{"formula": "Tl2TeBr6", "sg": "P4/mnc", "xc": "BEEF-vdW", "V/N [Å3/atom]": 38.3, "expt.": "volume 33.10 Å³/atom (diffraction)"}
{"formula": "cobalt phosphorus trisulfide (CoPS3)", "sg": "C2/m", "xc": "PBE+D3", "remark": "in its own antiferromagnetic order", "net magnetic moment μ [μB/atom]": 0.00}
{"formula": "LiTi2O4 spinel", "xc": "BEEF-vdW", "remark": "the same as without the splitting, since it is a metal in BEEF-vdW", "NAC-corrected ω_max at Γ [cm^-1]": 616}
{"formula": "tetragonal silver thiogallate", "xc": "r²SCAN+D3", "remark": "the highest of several in any direction", "longitudinal optical phonon frequency at the Γ point [cm^-1]": 397}
{"formula": "Th3Si2", "sg": "P4/mbm", "xc": "DFT-HSE06", "V/N [Å3/atom]": 25.6, "expt.": "volume 25.50 Å³/atom (diffraction)"}
{"formula": "orthorhombic calcium metagermanate perovskite", "xc": "vdW-DF2", "C33 [GPa]": 255, "C44 [GPa]": 94.5, "C66 [GPa]": 116}
{"formula": "kyawthuite (bismuth antimonate)", "xc": "PBE0", "formation energy [eV per atom]": -1.36}
{"formula": "scheelite-type barium molybdate", "sg": "I4_1/a", "case": "based on the r2SCAN crystal structure", "xc": "PBE0", "theoretical minimum direct energy gap [eV]": 6.36, "expt.": "optical gap 4.5 eV (scheelite, powder, ball-milled 5 h at 500 rpm, crystallite size 24 nm, UV-Vis absorption)"}